Calculated properties

Zn<sub>2</sub>SSe (Pm, #6) by B1WC => theoretical widest gap near the Fermi level 2.472 eV, theoretical gap between filled and empty levels 2.472 eV
chalcopyrite CdGeP2 (I-42d), Sn substituting for P, 1 in 16 by DFT-HSE06 (remark: doubtful) => theoretical widest gap near the Fermi level 0.379 eV [experimental value: undoped CdGeP2 (chalcopyrite, I-42d): band gap = 1.8 eV (298 K)]
Ba2BiTaO6 (R-3) by DFT-HSE06 => theoretical widest gap near the Fermi level 3.607 eV, theoretical gap between filled and empty levels 3.607 eV [experimental value: Ba2BiTaO6 (R-3): band gap = 3.2 eV (film, 40 nm, optical absorption)]
Ga<sub>2</sub>Al<sub>5</sub>N<sub>7</sub> (C2/m, #12) by mBJ => theoretical widest gap near the Fermi level 4.345 eV, theoretical gap between filled and empty levels 4.345 eV